LiV15C8 (No. 8), single lithium impurity atom; r²SCAN; dissolution energy of the dopant 2.45 eV; dopant solution energy at the solubility limit 2.45 eV; change in supercell volume induced by a single dopant atom 0.8 Å³; solute-vacancy binding energy 0.99 eV
In2S3 (No. 167); HSE06; volume per atom 22.1 A^3/atom [experimental value: volume 21.83 Å³/atom (diffraction)]
Nb2Mo2AlC3 (No. 194); LDA; ΔE_f -0.44 eV/atom
orthorhombic LaTiO3 (Pnma), (010) surface; r2SCAN+rVV10; surface energy σ 1.60 J/m2
FeB-type YPt, (210) slab; r²SCAN (remark: on (210), next to Y); ΔE‡_diss(H2*, r²SCAN) 0.14 eV; r²SCAN barrier height E_b for dissociative chemisorption of gaseous H2 0.006 eV; energy of the H2 dissociation transition state with the r2SCAN functional 0.01 eV
Hf3GeO8 (No. 121); evGW0; calculated band-gap energy 7.16 eV
Sr4ZrO6 (No. 167), (11-20) slab; r²SCAN; surface energy σ 0.84 J/m2
Sc4Rh3Cu (No. 123); r²SCAN; E_surf for the lowest-energy termination of the most easily formed face 1.30 J/m2
BaCu2Al3 (No. 191); r2SCAN+rVV10; G 49 GPa; Young's modulus of elasticity 120 GPa
LaY2Ga4 (Immm), (112) surface; r²SCAN; surface energy σ 1.10 J/m2
BaIn2 (No. 74), (011) slab, sites: 1; RPA, on RPBE's structures; adsorption energy ΔE_ads of O at the random-phase approximation (RPA) level -0.61 eV
CdZr6N4 (Cmcm); r2SCAN+rVV10; G 102 GPa; Young's modulus of elasticity 260 GPa
HfAs (No. 63), (010) slab; r²SCAN (remark: on (010), next to Hf); ΔE‡_diss(CO*, r²SCAN) 0.22 eV; E_ads(dissociated CO, adjacent fragments, r2SCAN) -4.60 eV
Sc3InO (Pm-3m); r²SCAN; density 5.06 g/cm3; E_coh 5.08 eV/atom; electronic density of states at the Fermi level N(E_F) 0.648 per eV per atom
ScGa7N8 (No. 8), K in an interstitial position; r2SCAN, against HSE06's band edges; position of the defect's donor level below E_CBM 0.36 eV; depth of the defect's deepest level from the nearer band edge 0.36 eV
C-type La2O3, Ga substitutional on La; the study of a defect (r2SCAN, against HSE06's band edges); ΔH_f of the defect at E_F = E_VBM + E_g/2 in its most favorable growth limit 2.27 eV